Computed values

r2SCAN gives Zr3Hf4N8 (C2/m) a stiffness coefficient c44 of 156 GPa, a stiffness coefficient c55 of 157 GPa, a stiffness coefficient c66 of 157 GPa, a stiffness coefficient c15 of -1.6 GPa, a stiffness coefficient c25 of 0.2 GPa and a stiffness coefficient c35 of -1.5 GPa.
r2SCAN+rVV10 gives Sc5Sb4Te (Immm) a mean Bader charge on scandium atoms of 1.58 e, a mean Bader charge on antimony atoms of -1.63 e and a mean Bader charge on tellurium atoms of -1.36 e.
r2SCAN gives Ga2ZnMg (Cmcm) a spectral width of the hyperbolic regime of 0.00 eV and an interband ε2 averaged over 800–2500 nm of 48.
r2SCAN+rVV10 gives BaSbAs (Amm2) a DOS(EF) (with SOC) of 0.28 per eV per atom.
r2SCAN shifted to the HSE06 gap + spin-orbit coupling predicts that Ag2HgI4 (I-4) has a calculated optical absorption onset relative to Eg of 0.05 eV, an energy at which direct absorption first reaches 10 per micrometre of 2.84 eV, a direct optical absorption coefficient α at λ = 589 nm of 2.4 per μm and a theoretical maximum power conversion efficiency of a 0.5 μm thick solar cell from direct absorption of 21.9 %.
HSE06 predicts that MnCdCsCl6 (C2) has a maximum absolute site-projected moment within Mn spheres of 3.75 Bohr magnetons.
r2SCAN predicts that Ga2Mn2YC (P4/mmm) has an unscreened free-electron (Drude) plasma energy of 3.08 eV, a smallest principal Drude plasma energy ħω_p of 3.02 eV, a first (lowest) plasmon energy of 15.22 eV, a solar absorptivity of the opaque material of 46 %, a luminous transmittance of a 10 nm thick film of 24 % and a spectral width of the hyperbolic regime of 0.00 eV.
r2SCAN gives CePu4Co3 (P4/mbm) a V/N of 20.2 Å³/atom. As measured, CePu4Co3 (I4/mcm) has a volume of 19.37 Å³/atom (diffraction).
r2SCAN predicts that AlRuIrO6 (P-31c) has a stiffness coefficient c11 of 446 GPa, a stiffness coefficient c12 of 189 GPa, a stiffness coefficient c13 of 187 GPa, a stiffness coefficient c33 of 298 GPa, a stiffness coefficient c44 of 183 GPa and a stiffness coefficient c15 of 1.3 GPa.
r2SCAN predicts that HfPt2Si (Cmcm) has a CIELAB lightness L* of 76, an a* coordinate in CIELAB color space of -2, a CIE 1976 b* coordinate of -1 and a CIE 1976 a,b chroma of 3.
r2SCAN+rVV10 gives Sn5BiTe4 (I4/mmm) a spectral width of the hyperbolic regime of 0.00 eV and an interband ε2 averaged over 800–2500 nm of 60.
r2SCAN+U+rVV10 shifted to the HSE06 gap predicts that CoAgRbCl4 (P21/m) has an energy at which direct absorption first reaches 1 per micrometre of 4.37 eV, a calculated optical absorption onset relative to Eg of 0.13 eV, an energy at which direct absorption first reaches 10 per micrometre of 4.70 eV, a direct optical absorption coefficient α at λ = 589 nm of 0.00 per μm and a theoretical maximum power conversion efficiency of a 0.5 μm thick solar cell from direct absorption of 0.0 %.
r2SCAN+rVV10 gives AgBaTe2S4 (I-42m) a tellurium electric field gradient (Vzz) of -70.4 ×10²¹ V/m², a ηQ(Te) of 0.00, a sulfur electric field gradient (Vzz) of 16.4 ×10²¹ V/m², a ηQ(S) of 0.43, an absolute value of eQV_zz/h at the sulfur nucleus of 27.6 MHz and a position of the highest-frequency peak in the sulfur NQR spectrum of 14.2 MHz.
r2SCAN+U gives BiMnO5P (P21/c) an electron mass parallel to the b-axis of 0.86 m₀, an effective mass of electrons at an angle of 4° to the normal of the (100) plane of 1.4 m₀ and a me* (4° from [001]) of 2.4 m₀.
r2SCAN predicts that Zn4MgBa2Ge3 (P-4m2) has a per-atom electron population of the occupied Ba(5p) states of 6.0, an occupied Ba 5p band center relative to the Fermi level of -13.52 eV, a per-atom electron population of the occupied Zn(3d) states of 10, an occupied Zn 3d band center relative to the Fermi level of -7.50 eV, a per-atom electron population of the occupied Ge(4s) states of 1.7 and an occupied Ge 4s band center relative to the Fermi level of -8.42 eV.
r2SCAN+U shifted to the HSE06 gap predicts that CeTlBr4 (C2/c) has a RI at 589 nm (56° from the c axis) of 1.81, a refractive index nb at 589 nm of 1.82 and a principal refractive index at 589 nm (18° from a) of 1.85.